Computed values

Within r²SCAN+rVV10, RbBi2IF6 (C2) is found to have a V/N of 18.8 Å3/atom.

Within PBE, V3OsB4 (Pmm2, #25) is found to have a V/N of 9.3 Å3/atom.

Within PBE, Lu2Hf3O9 (Cm, #8) is found to have a V/N of 12.4 Å3/atom.

Within PBE, AgICl4 (C2/c, #15) is found to have a V/N of 34.4 Å3/atom.

Within r²SCAN+U, Tl2TaWO6 (Imma, #74) is found to have a V/N of 14.9 Å3/atom.

Within r²SCAN+U, Pb2CoTeO6 (P21/c, #14) is found to have a V/N of 12.9 Å3/atom. As measured, Pb2CoTeO6 (Fm-3m) has a volume of 12.82 Å³/atom (diffraction).

VFeNi2 (P4/mmm, #123) was studied in r2SCAN, where its V/N equals 11.3 Å3/atom.

Within r2SCAN, SrNi2Ge (P63/mmc, #194) is found to have a V/N of 19.0 Å3/atom.

Within r²SCAN+rVV10, Cs2RhCl4F2 (I4/mmm) is found to have a V/N of 26.6 Å3/atom.

BaBeGeO4 (Cm, #8) was studied in r2SCAN, where its V/N equals 14.4 Å3/atom.

BaNi4Ge4 (I4/m) was studied in r2SCAN, where its V/N equals 16.6 Å3/atom.

Within r2SCAN, CoSi2 (Cmce) is found to have a V/N of 12.2 Å3/atom. Experiment gives CoSi2 (Fm-3m) a volume of 12.87 Å³/atom (diffraction).